Calculated properties

According to LDA, zinc-blende GaAs (F-43m, no. 216) (-1.5% biaxial strain parallel to (110)) (remark: without LO-TO splitting) has a highest phonon wavenumber at q = 0 (without LO–TO splitting) of 282 cm⁻¹. When unstrained GaAs (F-43m) is measured, the highest zone-centre phonon is 269 cm⁻¹ (far-infrared ellipsometry).